Simulation summary

Task: estimate the GGA-PBEsol result for orthorhombic Bi2HfSrSb2 in Aem2, orthorhombic.
Answer: lattice constant a 18.63 Å, lattice constant b 6.197 Å, lattice constant c 6.073 Å, density 8.787 g/cm³, mean distance to the nearest neighbour 3.041 Å and shortest distance from Sr to its first shell of neighbours 3.345 Å

Q: What does r²SCAN give for O'3-NiNaO2 (-3.6% biaxial strain parallel to (001))?
A: The lattice constant a is 5.133 Å, the lattice constant b is 2.727 Å, the lattice constant c is 5.617 Å, the density is 5.089 g/cm³, the mean distance to the nearest neighbour is 1.979 Å and the shortest distance from O to its first shell of neighbours is 1.878 Å.
In experiments on NiNaO2 (C2/m), a = 5.319, b = 2.845, c = 5.583 Å (Rietveld refinement of powder X-ray and neutron diffraction, on the paper's own axes). In experiments on unstrained NiNaO2 (monoclinic low-temperature form, C2/m), the density is 4.72 g/cm³.

Task: estimate the r²SCAN result for Hf3Nb4C3N4 in Cm (+0.5% uniaxial strain along [010]).
Answer: lattice constant a 10.55 Å, lattice constant b 3.208 Å, lattice constant c 9.491 Å, density 10.38 g/cm³, mean distance to the nearest neighbour 2.210 Å and shortest distance from N to its first shell of neighbours 2.172 Å

Task: estimate the rev-vdW-DF2 result for alpha-SnSe in Pnma, orthorhombic.
Answer: lattice constant a 11.68 Å, lattice constant b 4.208 Å, lattice constant c 4.434 Å, density 6.027 g/cm³, mean distance to the nearest neighbour 2.778 Å and shortest distance from Se to its first shell of neighbours 2.778 Å
When it is measured, a = 4.19, b = 4.46, c = 11.57 Å (orthorhombic layered, on the paper's own axes) and the density is 6.18 g/cm³ (orthorhombic distorted rock salt, 300 K).

Task: estimate the PBE+U result for monoclinic CoInCa2O5 in Cc, monoclinic.
Answer: lattice constant a 16.59 Å, lattice constant b 5.621 Å, lattice constant c 5.412 Å and β of the conventional cell 109.0 °

Task: estimate the GGA-PBEsol result for monoclinic ordered Ga0.125Al0.875N in Cm, monoclinic (external pressure of 5 GPa).
Answer: lattice constant a 11.29 Å, lattice constant b 3.099 Å, lattice constant c 10.73 Å, density 3.725 g/cm³, mean distance to the nearest neighbour 1.879 Å and shortest distance from Al to its first shell of neighbours 1.869 Å

Q: What does r²SCAN give for orthorhombic Si7C in Amm2, orthorhombic (-3.6% biaxial strain parallel to (001))?
A: The lattice constant a is 3.513 Å, the lattice constant b is 7.090 Å, the lattice constant c is 10.66 Å, the density is 2.609 g/cm³, the mean distance to the nearest neighbour is 2.113 Å and the shortest distance from Si to its first shell of neighbours is 1.968 Å.

Task: estimate the GGA-PBEsol result for tetragonal HfSrO3 (-0.75% biaxial strain parallel to (001)).
Answer: lattice constant a 5.671 Å, lattice constant c 8.302 Å, density 7.813 g/cm³, mean distance to the nearest neighbour 2.167 Å, shortest distance from Sr to its first shell of neighbours 2.575 Å and longest distance from Sr to its first shell of neighbours 2.836 Å
In the lab, unstrained HfSrO3 (orthorhombic perovskite, Pnma) shows a density of 7.6 g/cm³.

Q: What does rev-vdW-DF2 give for monoclinic PtHfS4 in P2/m, monoclinic?
A: The lattice constant a is 5.740 Å, the lattice constant b is 3.603 Å, the lattice constant c is 5.895 Å, the density is 6.840 g/cm³, the mean distance to the nearest neighbour is 2.452 Å and the β of the conventional cell is 92.09 °.

Q: What does r²SCAN give for orthorhombic ordered Ta0.5Nb0.5As in Imm2, orthorhombic?
A: The lattice constant a is 3.442 Å, the lattice constant b is 3.456 Å, the lattice constant c is 11.76 Å, the density is 10.06 g/cm³, the mean distance to the nearest neighbour is 2.618 Å and the shortest distance from Nb to its first shell of neighbours is 2.619 Å.

Q: What does GGA-PBE give for orthorhombic Si3CGe2 in Imm2, orthorhombic (-1% uniaxial strain parallel to [010])?
A: The lattice constant a is 3.640 Å, the lattice constant b is 10.92 Å, the lattice constant c is 5.230 Å, the density is 3.860 g/cm³, the mean distance to the nearest neighbour is 2.091 Å and the shortest distance from Ge to its first shell of neighbours is 2.372 Å.

Q: What does GGA-PBEsol give for rhombohedral InFe2O4 in R-3m, rhombohedral (FM ordering)?
A: The lattice constant a is 3.367 Å, the lattice constant c is 25.29 Å, the density is 5.826 g/cm³ and the mean distance to the nearest neighbour is 1.998 Å.
Experiment gives InFe2O4 ((1,1)-type, R-3m) a = 3.339 Å.

Q: What does PBE+U give for monoclinic FeLiS2O8 in P2_1, monoclinic?
A: The lattice constant a is 4.882 Å, the lattice constant b is 8.442 Å, the lattice constant c is 6.932 Å and the β of the conventional cell is 96.00 °.

Q: What does GGA-PBEsol give for VFeO3 in R32?
A: The lattice constant a is 4.988 Å, the lattice constant c is 13.60 Å, the density is 5.262 g/cm³ and the mean distance to the nearest neighbour is 1.951 Å.

Q: What does GGA-PBE give for tetragonal WSnO5 in I4mm, tetragonal?
A: The lattice constant a is 5.342 Å, the lattice constant c is 9.379 Å, the density is 4.746 g/cm³ and the mean distance to the nearest neighbour is 1.872 Å.

Q: What does GGA-PBEsol give for monoclinic ordered Ge0.25Si0.75O2 in C2/m, monoclinic?
A: The lattice constant a is 8.489 Å, the lattice constant b is 5.465 Å, the lattice constant c is 4.256 Å, the density is 4.792 g/cm³, the mean distance to the nearest neighbour is 1.777 Å and the β of the conventional cell is 90.44 °.

Q: What does GGA-PBEsol give for rhombohedral Ni2PtCo2 in R3m, rhombohedral (+2.4% biaxial strain parallel to (11-20))?
A: The lattice constant a is 2.606 Å, the lattice constant c is 31.28 Å, the density is 11.88 g/cm³, the mean distance to the nearest neighbour is 2.478 Å, the shortest distance from Ni to its first shell of neighbours is 2.484 Å and the longest distance from Ni to its first shell of neighbours is 2.715 Å.

Task: estimate the r²SCAN result for tetragonal WTiO5 in I4mm, tetragonal.
Answer: lattice constant a 5.144 Å, lattice constant c 9.217 Å, density 4.244 g/cm³, mean distance to the nearest neighbour 1.849 Å, shortest distance from Ti to its first shell of neighbours 1.872 Å and longest distance from Ti to its first shell of neighbours 1.891 Å

Q: What does PBE+D3(BJ) give for ZnSiN2 in P-6m2?
A: The lattice constant a is 3.139 Å, the lattice constant c is 5.406 Å, the density is 4.374 g/cm³ and the mean distance to the nearest neighbour is 1.812 Å.

Q: What does GGA-PBEsol give for rhombohedral In2Ni3PBr in R3m, rhombohedral (+1% biaxial strain parallel to (0001))?
A: The lattice constant a is 5.415 Å, the lattice constant c is 13.69 Å, the density is 7.406 g/cm³, the mean distance to the nearest neighbour is 2.330 Å, the shortest distance from Br to its first shell of neighbours is 2.351 Å and the longest distance from Br to its first shell of neighbours is 2.351 Å.

Q: What does GGA-PBEsol give for cubic Ti2EuSrO6 in Fm-3m, cubic (external pressure of 12 GPa)?
A: The lattice constant a is 7.630 Å, the density is 6.450 g/cm³, the mean distance to the nearest neighbour is 2.065 Å, the shortest distance from O to its first shell of neighbours is 1.907 Å, the longest distance from O to its first shell of neighbours is 1.907 Å and the change in volume is -5.452 %.

Q: What does GGA-PBEsol give for trigonal InAg2Ni in P3m1, trigonal (external pressure of 2 GPa)?
A: The lattice constant a is 2.943 Å, the lattice constant c is 8.609 Å, the density is 10.01 g/cm³, the mean distance to the nearest neighbour is 2.663 Å, the shortest distance from Ag to its first shell of neighbours is 2.628 Å and the longest distance from Ag to its first shell of neighbours is 2.943 Å.

Task: estimate the GGA-PBE result for tetragonal Nb3Si in I-4, tetragonal (-1.5% biaxial strain parallel to (001)).
Answer: lattice constant a 10.15 Å, lattice constant c 5.228 Å, density 7.566 g/cm³, mean distance to the nearest neighbour 2.587 Å, shortest distance from Si to its first shell of neighbours 2.598 Å and longest distance from Si to its first shell of neighbours 3.163 Å
In the lab, unstrained Nb3Si (hexagonal) shows a density of 7.8 g/cm³.

Task: estimate the GGA-PBEsol result for hexagonal Li6CSe in P-6m2, hexagonal (external pressure of 3 GPa) (remark: doubtful).
Answer: lattice constant a 3.959 Å, lattice constant c 7.139 Å, mean distance to the nearest neighbour 2.136 Å and longest distance from Li to its first shell of neighbours 2.507 Å